Calculated properties

With HSE06, we obtain for Pd6AuSb2 (#12) a calculated band gap of 0.0 eV.

Calculations on a (110) film of Pd8Te (~12 Å thick) with HISS yield a calculated band gap of 0.0 eV.

Calculations on the (100) surface of W4Mn (I4/m) (3.4 Å film) with HSE06 yield a calculated band gap of 0.0 eV.

Calculations on WRh2 (I41/amd) with HSE06 yield a calculated band gap of 0.0 eV.

Calculations on CsRbCaH4 (Cmcm) with AK13 yield a calculated band gap of 5.8 eV.

Calculations on an ordered PbSe0.5Te0.5(11-20) slab (#160) (4.3 Å thick film) with SOGGA yield a calculated band gap of 1.1 eV. Measurements on bulk PbSe0.5Te0.5 (alloy, Fm-3m) find a band gap of 0.3 eV (300 K, optical gap).

With PBEsol+DMFT, we obtain for a SmCo2Ge2(101) slab (#139) (3.7 Å thick film) (remark: 4f levels left out) a calculated band gap of 0.0 eV.

Calculations on PrCoGe3 (#107) with HSEsol yield a calculated band gap of 0.0 eV.